CsAcPdO3 [C2/m]; r²SCAN; formation enthalpy -2.1 eV atom⁻¹
Ta3Sb2S6 [P6_3/mcm]; r²SCAN; plasma frequency 2.58 eV; Fermi velocity vF (rms) 4.23 ×10⁵ m/s; electrical resistivity times electron MFP 33.3 ×10⁻¹⁶ Ω m²; plasma frequency along the direction where it is lowest 2.49 eV; maximum plasma frequency 2.62 eV; ρ × λ (best axis) 27.9 ×10⁻¹⁶ Ω m²
Na3LiU3Se8 [R-3m]; r²SCAN+rVV10 shifted to the HSE06 gap; RI (long-wavelength limit) 2.50; optical dielectric constant 6.26; n at 589 nm 3.16; long-wavelength birefringence 0.447; birefringence value (Δn) at λ = 589 nm 1.213; photon energy hν at the 1 per micron onset of direct absorption 2.21 eV
Li2In2Se3S [C2]; r²SCAN+rVV10; Li-site Vzz -0.048 ×10²¹ V/m²; electric field gradient asymmetry η at the lithium nucleus 0.49; Li NQCC (absolute value) 0.046 MHz; frequency of the uppermost Li NQR line 0.024 MHz; In-site Vzz -0.56 ×10²¹ V/m²; electric field gradient asymmetry η at the indium nucleus 0.67
Zr2As3Se [P4mm]; r²SCAN; average Zr Bader charge 1.79 e; average As Bader charge -0.83 e; average Se Bader charge -1.10 e
Ca3RhIn3Sn2 [P-62m]; r²SCAN; rigidity modulus 31.6 GPa; E-modulus 80.1 GPa; ν 0.27; mass density 5.92 g/cm^3; incompressibility K 57.1 GPa; universal anisotropy factor AU 0.34
Zr2VPd4As4 [Pm]; r²SCAN; electron occupation of the 4d subshell per zirconium atom 3.0; normalized first moment of the occupied Zr 4d projected density of states about EF -2.86 eV; electron occupation of the 3d subshell per vanadium atom 3.9; normalized first moment of the occupied V 3d projected density of states about EF -1.74 eV; electron occupation of the 4d subshell per palladium atom 9.2; normalized first moment of the occupied Pd 4d projected density of states about EF -3.66 eV
Sr2CuO4 [I4/mmm]; r²SCAN; plasma frequency 3.35 eV; Fermi velocity vF (rms) 5.94 ×10⁵ m/s; electrical resistivity times electron MFP 27.0 ×10⁻¹⁶ Ω m²; plasma frequency along the direction where it is lowest 0.62 eV; maximum plasma frequency 4.08 eV; ρ × λ (best axis) 18.4 ×10⁻¹⁶ Ω m²
C10H10F6O [P-1]; r²SCAN+rVV10 shifted to the HSE06 gap; RI at 589 nm (11° from the c axis) 1.52; n(589 nm) at 30° from the b axis 1.58; refractive index at 589 nm for light polarized at 41° to a 1.64
Sr2Pd4Ga3Ge [P-4m2]; r²SCAN; average Sr Bader charge 1.42 e; average Pd Bader charge -0.85 e; average Ga Bader charge 0.22 e; average Ge Bader charge -0.08 e
GeS [Pmma]; r²SCAN+rVV10; reflectance at a wavelength of 450 nm 21 %; reflectance at a wavelength of 550 nm 20 %; reflectance at a wavelength of 633 nm 23 %; reflectance at a wavelength of 650 nm 24 %
NaMgSbTe3 [P2_1/m]; r²SCAN+rVV10; electron occupation of the 5s subshell per antimony atom 1.9; mean energy of the filled antimony 5s states measured from the valence band edge -8.46 eV; electron occupation of the 5p subshell per antimony atom 2.7; electron occupation of the 5s subshell per tellurium atom 1.9; mean energy of the filled tellurium 5s states measured from the valence band edge -10.56 eV; electron occupation of the 5p subshell per tellurium atom 4.8
KClO3 phase II; r²SCAN; formation enthalpy -0.8 eV atom⁻¹; vs experiment: KClO3 (P21/m): formation enthalpy = -397.7 kJ/mol (298.15 K, National Bureau of Standards evaluation of thermochemical measurements)
Ca4MgZnIn2 [R-3m]; r²SCAN; electron occupation of the 3d subshell per zinc atom 10; normalized first moment of the occupied Zn 3d projected density of states about EF -7.23 eV; electron occupation of the 5s subshell per indium atom 1.6; normalized first moment of the occupied In 5s projected density of states about EF -5.24 eV; electron occupation of the 5p subshell per indium atom 3.7; normalized first moment of the occupied In 5p projected density of states about EF -1.23 eV
FeRu3O6 [Cmmm]; r²SCAN+U; unscreened intraband plasma energy 3.14 eV; unscreened plasma energy (minimum over polarisation directions) 2.30 eV; lowest plasmon energy 2.30 eV; optical transparency window width ΔE above the plasmon 0.00 eV; solar-weighted absorptance of an optically thick sample 58 %; visible light transmittance of a 10 nm film 64 %
LaMnSb2 [P4/nmm]; r²SCAN+rVV10 (remark: metallic, and in good metals electrons carry most of the heat); B/G 1.59; speed of sound (longitudinal) 4.20 km/s; transverse speed of sound 2.46 km/s; Debye-averaged speed of sound 2.72 km/s; ΘD 272 K; κL,min 0.57 W m⁻¹ K⁻¹